Computed values

Calculations on cobalt ruthenium boride (Co3RuB4) (space group Pm) with DFT (r2SCAN) yield an average volume per atom of 8.2 A^3/atom.
Calculations on the Rh-Ir-Al compound RhIrAl6 (space group P-6m2) with DFT (r2SCAN) yield an average volume per atom of 15.2 A^3/atom.
Calculations on yttrium nickel boride (Y2NiB3) (space group Pmmm) with DFT (r2SCAN) yield an average volume per atom of 13.4 A^3/atom.
With hybrid DFT (HSE06), we obtain for SnGeB6 (space group Imma) an average volume per atom of 11.4 A^3/atom.
Calculations on GeHfO8Ti2 (space group C2) with DFT (r2SCAN) yield an average volume per atom of 10.2 A^3/atom.
With DFT (r2SCAN), we obtain for Cu3As (space group P63/mmc) an average volume per atom of 12.8 A^3/atom. Measurements on Cu3As (P-3c1) find a volume of 13.48 Å³/atom (diffraction).
With r²SCAN+rVV10, we obtain for cesium silver tantalum telluride (Cs2AgTaTe4) (space group Fddd) an average volume per atom of 40.3 A^3/atom.
Calculations on scandium carbide (ScC) (space group Pmmn) with DFT (r2SCAN) yield an average volume per atom of 12.5 A^3/atom.
Calculations on barium nickel phosphide (BaNi2P8) (space group I4/mmm) with DFT (r2SCAN) yield an average volume per atom of 19.4 A^3/atom.
With DFT (r2SCAN), we obtain for radium hafnium titanium oxide (Ra6Hf5TiO18) (space group C2/m) an average volume per atom of 14.7 A^3/atom.
With r²SCAN+rVV10, we obtain for thallium magnesium telluride (Tl2MgTe2) (space group Ibam) an average volume per atom of 34.4 A^3/atom.
Calculations on Dy3FO4 (space group R-3m) with DFT (r2SCAN) yield an average volume per atom of 13.3 A^3/atom.